Computed values

We ran r²SCAN on hcp Ru [P63/mmc] (-1.5% uniaxial strain along [11-20]) and found that its volume per atom is 13.4 Å³/atom. Measurements on unstrained Ru (P63/mmc) find a volume of 13.55 Å³/atom (diffraction). When TlAlPAs [Pmm2] is calculated with r²SCAN, the volume per atom is 25.0 Å³/atom. When monoclinic Cd4Mg2SeTe5 [Cm] is calculated with PET-OMAD-S (machine-learned potential), the volume per atom is 32.8 Å³/atom. We ran DFT-LDA on B20 FeSi and found that its volume per atom is 10.5 Å³/atom. When orthorhombic MgCd3S3Se [Pmm2] is calculated with r²SCAN, the volume per atom is 20.4 Å³/atom. We ran SevenNet-l3i5+D3(BJ) (machine-learned potential) on monoclinic PbAl2O4 [P2_1/m] and found that its volume per atom is 11.7 Å³/atom. Experiment gives PbAl2O4 (P1) a volume of 14.14 Å³/atom (diffraction). When tetragonal PbHg2ZnTe4 [I-4] is calculated with SG4, the volume per atom is 35.5 Å³/atom. When tetragonal TaW2Mo5 [P4_2/mmc] is calculated with PET-OMat-S (machine-learned potential), the volume per atom is 16.1 Å³/atom. We ran PET-OMat-S (machine-learned potential) on NbWCoCu [Pmm2] and found that its volume per atom is 14.1 Å³/atom. We ran rVV10 on tetragonal YPdAl5 [P4/mmm] (ε_[100] = +0.5%, uniaxial) and found that its volume per atom is 18.7 Å³/atom. We ran SCAN on RaMnTeO6 [P312] (at 4 GPa) and found that its volume per atom is 14.5 Å³/atom. We ran GGA-PBEsol on Cs2AlGaC4O12 [P-1] (-1% uniaxial strain along [100]) and found that its volume per atom is 13.2 Å³/atom. We ran HSE on cubic ZnTiF6 [Fm-3m] (pressure: 8 GPa) and found that its volume per atom is 13.8 Å³/atom. We ran GGA-PBEsol on tetragonal Sb2RuFeO6 [P4/mmm] and found that its volume per atom is 11.6 Å³/atom. When rhombohedral Sc5AlGaN7 [R3m] (under biaxial strain of -1.5% in the (0001) plane) is calculated with r²SCAN, the volume per atom is 10.5 Å³/atom. We ran MACE-MPA-0 (machine-learned potential) on 15R-ZnS and found that its volume per atom is 20.3 Å³/atom. In experiments on it, the volume is 19.85 Å³/atom (15-layer polytype, diffraction). When orthorhombic Nb3W6Ta2Mo [Immm] is calculated with r²SCAN, the volume per atom is 16.6 Å³/atom. We ran r2SCAN+D3(BJ) on W3MoSe6Te2 [Pmm2] and found that its volume per atom is 21.8 Å³/atom. When Ni5Cu [P4/mmm] is calculated with GGA-PBEsol, the volume per atom is 10.5 Å³/atom. When tetragonal V5In4 [I4/mmm] is calculated with PET-OMat-S (machine-learned potential), the volume per atom is 17.3 Å³/atom. We ran rigid-ion Morse (force field) on tetragonal BaCu2O2 [I4_1/amd] (ε_[100] = +1%, uniaxial) and found that its volume per atom is 16.2 Å³/atom. In the lab, unstrained BaCu2O2 (I41/amd) shows a volume of 16.48 Å³/atom (diffraction). When orthorhombic Mg5Pt6Al [Immm] is calculated with r2SCAN+rVV10, the volume per atom is 15.1 Å³/atom. We ran SOGGA on orthorhombic Hf4Ti2SiGe3 [Amm2] (ε_[100] = -1.2%, uniaxial) and found that its volume per atom is 17.1 Å³/atom. When Fe2Zn3Ge [P63/mmc] is calculated with SevenNet-l3i5 (machine-learned potential), the volume per atom is 14.0 Å³/atom. When tetragonal Mo2Cr3 [I4/mmm] is calculated with GGA-PBEsol, the volume per atom is 12.9 Å³/atom. We ran r²SCAN on rhombohedral Pb4ZnSe5 [R-3m] and found that its volume per atom is 27.1 Å³/atom. We ran HSE on rhombohedral AlB6Sb7 [R3] and found that its volume per atom is 19.3 Å³/atom. When cubic CaSiO3 perovskite [Pm-3m] (pressure: 3 GPa) is calculated with HSE, the volume per atom is 9.0 Å³/atom. Experimentally, CaSiO3 (P-1) at ambient pressure has a volume of 12.56 Å³/atom (diffraction). When Cd2Zn2SeTe3 [Amm2] is calculated with HSE, the volume per atom is 30.5 Å³/atom. We ran r²SCAN on BaSi4O9 [P-6c2] and found that its volume per atom is 12.3 Å³/atom. We ran GGA-PBEsol on triclinic C24H56BiI9N4 [P-1] (ε_[010] = +3%, uniaxial) and found that its volume per atom is 12.7 Å³/atom. In experiments on unstrained C24H56BiI9N4 (P-1), the volume is 12.49 Å³/atom (290 K, diffraction). We ran HSE on MgCu2-type LaAl2 and found that its volume per atom is 22.5 Å³/atom.